Computed values

* Pt₂YB [P6₂22]: DFT-r2SCAN atomic volume 16.3 Å^3/atom
* Ac₂Si₂S₇ [P1̄]: DFT-r2SCAN volumetric mass density 4.57 g/cc, cohesive energy 5.01 eV per atom
* Hg₂Cu₃I₇ [C222₁]: r²SCAN+rVV10 formation energy -0.25 eV per atom
* InZnMg₂LiO₅ [Cm], ion: Mn2+, site: Mg: a hybrid's calculation of manganese's light (HSE06 ΔSCF on r²SCAN+U's structure, scaled to measurement) Eem(Mn²⁺) 1.72 eV
* Re₄Mo₂V₃N₈ [P6̄m2]: DFT-r2SCAN bulk modulus B 381 GPa
* V₂ThO₇ [Pmmn]: r²SCAN+U formation energy -2.90 eV per atom
* GaAl4N5 [P21], (20-1) surface: r²SCAN+rVV10 E_surf 2.50 J/m2
* TiMn2Co4Sb3 [P42/nmc]: DFT-r2SCAN formation energy -0.27 eV per atom
* NdPrF₆ [Pmc2₁]: DFT-r2SCAN formation energy -4.44 eV per atom
* Bi₂NbSc [Pmma]: r²SCAN+rVV10 formation energy -0.26 eV per atom
* Zn₂CuNi₁₂V [P4/mmm], (001) surface plane: DFT-r2SCAN E_surf 2.26 J/m2
* InCd₅Mg₁₂Se₆S₁₂ [Cm]: HSEsol atomic volume 24.3 Å^3/atom
* TiSi39C40 [Cm]: OFR2 atomic volume 10.5 Å^3/atom
* Rb6K12Tm5AuV12O48 [C2/m]: DFT-r2SCAN volumetric mass density 4.13 g/cc, energy relative to competing phases 13 meV atom⁻¹
* Ga₄Fe₃ [C2/m]: DFT-r2SCAN atomic volume 13.7 Å^3/atom; vs experimental value: volume = 13.88 Å³/atom (diffraction)
* Ni₂CaAs₂ [I4/mmm]: DFT-r2SCAN calculated electronic band gap 0.00 eV; vs experimental value: band gap = 0 eV (a metal, no gap)
* NbTeI₃ [P2/c], point defect Hᵢ: r²SCAN+rVV10, against HSE06's band edges donor ionization energy ΔED from the conduction band edge 0.82 eV, acceptor level above the VBM 0.71 eV, energy separation between the deepest defect level and the nearest band edge 0.51 eV
* Ni3Rh2O6 [C2/m]: r²SCAN+U volumetric mass density 7.05 g/cc, energy relative to competing phases 121 meV atom⁻¹
* Cu₈P₂S₅ [Pmn2₁]: DFT-r2SCAN formation energy -0.20 eV per atom
* AlIn₃As₄ [P4̄3m]: DFT-r2SCAN optical dielectric constant calculated with r2SCAN 10.96
* Mg2NiPt [Fm-3m], (221) surface: DFT-r2SCAN work function Φ 3.90 eV
* Ga₂Ni₁₂CoSb [P4/mmm], (001) surface plane: DFT-r2SCAN work function Φ 4.33 eV
* Pd₃Ca₂O₅ [P4₂/nmc]: DFT-r2SCAN lowest energy change on exchanging the positions of two dissimilar atoms 1.49 eV
* RuFe₂V₂Te [I4/mmm]: r²SCANh (remark: the magnetic order is undecided) magnetic moment per atom 0.34 Bohr magnetons per atom
* Pt₂NiSc₃ [P3̄m1], (101̄3) surface plane, no spin: DFT-r2SCAN work function Φ 3.51 eV
* Bi₃SbS₆ [Pm]: r²SCAN+rVV10 magnetic moment per atom 0.00 Bohr magnetons per atom
* CsAg2VSe3S [Ama2]: DFT-r2SCAN atomic volume 30.0 Å^3/atom
* Co₂FeSi₆ [P3̄m1]: DFT-r2SCAN magnetic moment per atom 0.00 Bohr magnetons per atom
* Zr3In2N2 [R-3m]: DFT-r2SCAN volumetric mass density 7.57 g/cc, energy relative to competing phases 102 meV atom⁻¹, cohesive energy 5.68 eV per atom, electronic density of states at the Fermi level N(EF) 0.45 per eV per atom
* HfSnS3 [R-3], neutral S vacancy: HSE06+D3 ΔM_tot per vacancy 0.00 μB
* Bi₂Pd [Pnnm]: DFT-r2SCAN volumetric mass density 10.86 g/cc, energy relative to competing phases 14 meV atom⁻¹, cohesive energy 3.09 eV per atom, electronic density of states at the Fermi level N(EF) 0.42 per eV per atom; vs experimental value: Bi2Pd (froodite, C2/m): density = 11.5 g/cm³ (synthetic, measured)
* AuV₃C₂ [P2/m]: DFT-r2SCAN atomic volume 11.3 Å^3/atom